Computed values

At the DD-RSH-CAM level, orthorhombic MgTe (magnesium telluride) (Pmmn, #59) shows a computed minimum direct band gap of 3.718 eV. As measured, MgTe (F-43m) has a band gap of 3.6 eV.